Simulation summary

compound, space group, case, method, ionization potential (IP) [eV], expt.
3R-tungsten disulphide, No. 160, "sheet, 1 monolayer", rSCAN, 5.96, "WS2 (R3m): ionisation energy 5.74 eV (film, 1 layer)"
brucite (MgH2O2), -, "sheet, layer count 5", r2SCAN+D4, 4.73, -
InAlO3, No. 12, "(100) surface plane, 19.2 Å thick layer", DFT-PBE, 6.60, -
wurtzite MgS, P63mc, "(10-10) surface, 10.5 Å film", DFT-r2SCAN, 6.60, -
wurtzite CdTe, P63mc, "(10-10) surface, 7.9 Å film", DFT-PBEsol, 5.29, CdTe (F-43m): ionisation energy 5.78 eV
GaB2N3, Imm2, "(100) surface, 6.8 Å film", DFT-r2SCAN, 5.93, -
bct C, I4/mmm, "(101) surface, 10.8 Å film, hydrogen-capped", r2SCAN+D4, 2.97, -
MnPtS4, No. 10, "sheet, 1 monolayer", DFT (LDA), 6.28, -